Computed values

According to HSE06 hybrid DFT, 2H-CuAlO₂ (112̄0) (t_film = 7.2 Å) has a calculated E_g of 2.92 eV.
At the GFN1-xTB (tight binding) level, monoclinic ZrGeSi₄N₈ (#6) shows a calculated E_g of 1.77 eV.
According to DFT (PBE), GaAlB4As6 (Cm) has a calculated E_g of 0.32 eV.
According to DFT (PBEsol), α-CsCl has a calculated E_g of 5.23 eV. Experimentally, it has a band gap of 8.3 eV (CsCl type, mostly low-temperature values).
At the DFT (PBE) level, α-GaN shows a calculated E_g of 1.71 eV. Measurements on it find a band gap of 3.5 eV (wurtzite).
At the HSE06@PBE level, tetragonal LiOH (#129) shows a calculated E_g of 6.18 eV.
According to DFT (PBEsol), the (110) surface of chalcopyrite Ga2PAs (I-42d) (13.7 Å film) has a calculated E_g of 0.74 eV. When bulk Ga2PAs (alloy, F-43m) is measured, the band gap is 2.0 eV (300 K).
According to DFT-LDA, monoclinic B₄C (#8) has a calculated E_g of 2.86 eV. In experiments on B4C (icosahedral, R-3m), the band gap is 2.0 eV.
According to HSE06@PBE, tetragonal NaC (110) (#142) (t_film = 11.9 Å) has a calculated E_g of 4.42 eV.
According to WC, triclinic SnGeTeSe (#1) (remark: doubtful: the gap is so narrow that the bands may be crossed or inverted) has a calculated E_g of 0.02 eV.
At the rev-vdW-DF2 level, cubic Cs₂YAgF₆ (110) (#225) (t_film = 13.3 Å) shows a calculated E_g of 2.41 eV.
According to DFT (PBE), tetragonal Pb₅S₄Te (110) (#87) (t_film = 13.4 Å) has a calculated E_g of 0.82 eV.
According to DFT-LDA, bronze-phase TiO₂ (001) (t_film = 19.0 Å) (remark: doubtful: the k-points may have missed a band edge, or a crossing of bands) has a calculated E_g of 2.56 eV. In experiments on TiO2 (TiO2 (B), C2/m), the band gap is 3.0 eV (n-type).
At the PW91 level, cubic K₂AgSbCl₆ (#225) shows a calculated E_g of 1.29 eV.
According to PBE0@PBE, monoclinic BiS₂ (#12) has a calculated E_g of 2.40 eV. When it is measured, the optical gap is 1.1 eV (at an unstated temperature, by UV-Vis-NIR spectroscopy).
At the DFT (PBEsol) level, triclinic Sn₂SeS₃ (#1) shows a calculated E_g of 1.50 eV.
According to DFT-LDA, rhombohedral GaAl₇ (112̄0) (#166) (t_film = 4.1 Å) has a calculated E_g of 0.00 eV.
According to DFT (PBEsol), delafossite AgAlO₂ (112̄0) (#166) (t_film = 7.2 Å) has a calculated E_g of 1.46 eV. In the lab, bulk AgAlO2 (3-layer polytype, R-3m) shows a band gap of 3.2 eV (powder, diffuse reflectance).
At the r2SCAN meta-GGA level, rhombohedral MgZnSiGeO₆ (#146) shows a calculated E_g of 4.47 eV.
According to DFT (PBE), the (010) surface of Cd3SSeTe (Imm2) (6.6 Å film) has a calculated E_g of 1.23 eV.
According to PBE0, orthorhombic SnSiO₄ (#20) has a calculated E_g of 5.58 eV.
At the HSE06 hybrid DFT level, trigonal Hg₂SeTe (112̄0) (#156) (t_film = 6.9 Å) shows a calculated E_g of 1.63 eV.
According to HSE03, the (11-20) surface of CdHgSSe (R3m) (8.5 Å film) has a calculated E_g of 1.69 eV.
According to DFT (PBE), orthorhombic Au₂SnTe₃ (100) (#44) (t_film = 9.1 Å) has a calculated E_g of 0.00 eV.
At the DFT (PBEsol) level, orthorhombic SnPb₂S₃ (010) (#71) (t_film = 8.8 Å) shows a calculated E_g of 0.54 eV.
According to HSE06@PBE, orthorhombic Ga₃P₂As (100) (#44) (t_film = 5.8 Å) has a calculated E_g of 0.93 eV.
According to HSE06@PBE, alpha-Na₃SbS₄ has a calculated E_g of 2.93 eV.
At the HSEsol level, monoclinic Y₂O₃ (#11) shows a calculated E_g of 4.26 eV. When Y2O3 (Ia-3) is measured, the band gap is 5.6 eV (approximate).
At the DFT (PBEsol) level, orthorhombic CdZn₃S₂O₂ (#38) shows a calculated E_g of 0.85 eV.
At the r2SCAN meta-GGA level, Cu12AlZnBi2 (P-6m2) shows a calculated E_g of 0.00 eV.
According to r2SCAN meta-GGA, cubic CsTlCl₃ (#225) has a calculated E_g of 1.23 eV. When CsTlCl3 (double perovskite) is measured, the band gap is 2.5 eV (indirect).
According to PBE+D3(BJ), a two-dimensional crystal of monoclinic SnSSe (#6) (2 monolayers) has a calculated E_g of 0.83 eV. Experiment gives SnSSe (alloy, P-3m1) a band gap of 1.59 eV (nanostructure, diffuse reflectance).